First-principles data

Calculations on NbTaAsP [Pmm2] ((4+4) SL) with DFT-PBEsol yield a density of states within about 0.4 eV of the Fermi level of 0.238 states/eV per atom.

Calculations on Ni2PdCo [P2/m] with DFT-PBEsol yield a density of states within about 0.4 eV of the Fermi level of 1.346 states/eV per atom, a spin polarisation near the Fermi level of -69.55 % and a largest spin moment on one atom of 1.778 μB.

Calculations on Al2GaInO6 [Cm] ((1+1) SL) with DFT-r2SCAN yield a mean electron mass of 0.32 electron masses.

With DFT-PBEsol, we obtain for Y2LuLaO6 [P3m1] ((2+2) SL) (remark: doubtful: it includes the strain energy of another functional's geometry) an energy of formation of -3.64 eV per atom.

With DFT-PBEsol, we obtain for Ca2TeSe [P4/nmm] (4 + 4 superlattice) (remark: doubtful) a mean electron mass of 0.34 electron masses.

With DFT-PBEsol, we obtain for InGa2N2Sb [Imm2] a volume of 17.0 Å³ per atom.

With DFT-PBEsol, we obtain for ZnMgIn2Si2N6 [P1] ((1+1) SL) a mean electron mass of 0.25 electron masses.

Calculations on a sheet of TaS2 (bilayer, 180° twist, S on top of Ta) with DFT (LDA) yield a work function of 6.21 eV.

With PBE+D3(BJ), we obtain for ZrHfSe2Te2 [C2/m] ((2+2) SL) an energy of formation of -1.08 eV per atom.

With DFT-PBE, we obtain for MnP-type PdGe [Pnma] a density of states within about 0.4 eV of the Fermi level of 0.279 states/eV per atom.

Calculations on In2Ga4AsPSb4 [P3m1] (2 + 2 superlattice) with PBE+D3 yield an energy of formation of -0.19 eV per atom.

With DFT (LDA), we obtain for Sn2S3Se [P3m1] (remark: doubtful: it includes the strain energy of another functional's geometry) an energy of formation of -0.45 eV per atom.

Calculations on a sheet of MoSe2 with HSE06@PBE yield an electron affinity of 3.36 eV.

With PET-OMAD-S (machine-learned potential), we obtain for HfZrCN [Pm] (2 + 2 superlattice) an energy of formation of -1.51 eV per atom.

Calculations on SnGeSe4 [P-3m1] ((1+1) SL) with PBE+D3(BJ) yield an energy of formation of -0.24 eV per atom.

With DFT (LDA), we obtain for a sheet of PbCl2 (two layers, parallel, Cl over Cl) an electron affinity of 4.41 eV.

Calculations on rock-salt MgS with DFT-r2SCAN yield a computed band gap of 3.44 eV.

Calculations on Sr2SeS [P4/mmm] ((1+1) SL) with r2SCAN+D3(BJ) yield a volume of 28.8 Å³ per atom.

Calculations on a sheet of WS2 with DFT-HSE06 yield a computed band gap of 2.43 eV.

Calculations on NbTaCN [P321] ((1+1) SL) with PET-MAD-S 1.6 (machine-learned potential) yield an elastic constant C44 of 169.3 GPa and a highest zone-centre vibration of the computed cell of 768.0 cm⁻¹.

Calculations on ZnCCo3 [Pm-3m] with DFT-r2SCAN yield a density of states within about 0.4 eV of the Fermi level of 0.758 states/eV per atom, a spin polarisation near the Fermi level of -59.96 % and a largest spin moment on one atom of 1.394 μB.

With DFT (LDA), we obtain for a sheet of Bi2Se2Te (two layers, turned 180°, Se over Bi) a computed band gap of 0.66 eV.

Calculations on a sheet of BiSbTe3 (two layers, parallel, Te over Te) with PBE+D3(BJ) yield a binding energy of the two layers of 0.237 J/m².

With DFT-r2SCAN, we obtain for SnPb5Se6 [C2/m] a lattice constant a of 7.538 Å, a lattice constant b of 13.06 Å, a lattice constant c of 7.539 Å, a density of 7.732 g/cm³, a mean distance to the nearest neighbour of 3.054 Å and a β of the conventional cell of 109.5 °.

With DFT-PBEsol, we obtain for cubic ZrBaO3 [Pm-3m] a volume of 14.6 Å³ per atom. As measured, it has a volume of 14.73 Å³/atom (diffraction).

With DFT-r2SCAN, we obtain for Al2Ru4NbTi [P4/mmm] ((1+1) SL) (remark: doubtful: the average over energy may be far from the value at the Fermi level itself, and can even change the other way) a density of states within about 0.4 eV of the Fermi level of 0.320 states/eV per atom.

With SevenNet-0 (machine-learned potential), we obtain for NiFeB2 [Pmn21] a volume of 8.0 Å³ per atom.

With SevenNet-0+D3(BJ) (machine-learned potential), we obtain for a sheet of MoS2 (bilayer, parallel stacking, S over S) a binding energy of the two layers of 0.412 J/m².

With PBE+D3(BJ), we obtain for a sheet of GaScS3 (bilayer, parallel stacking, S above subsurface S) (remark: doubtful: the k-mesh, or the interpolation on it, may be too coarse) a work function of 3.63 eV.

With DFT-PBE, we obtain for MoNbN2 [P-3m1] a lattice constant a of 2.896 Å, a lattice constant c of 5.767 Å, a density of 8.598 g/cm³, a mean distance to the nearest neighbour of 2.199 Å and a mean distance from Mo to its 6 nearest neighbours of 2.190 Å.

With DFT (LDA), we obtain for TiSiGe2 [P-4m2] ((1+1) SL) a density of states within about 0.4 eV of the Fermi level of 0.680 states/eV per atom.

Calculations on Pd2PtNiSi4 [P-1] ((2+2) SL) with DFT-PBE yield a density of 8.306 g/cm³, a mean distance to the nearest neighbour of 2.392 Å, a lattice constant a of 5.553 Å, a lattice constant b of 6.000 Å, a lattice constant c of 6.948 Å and a mean distance from Pt to its 10 nearest neighbours of 2.653 Å.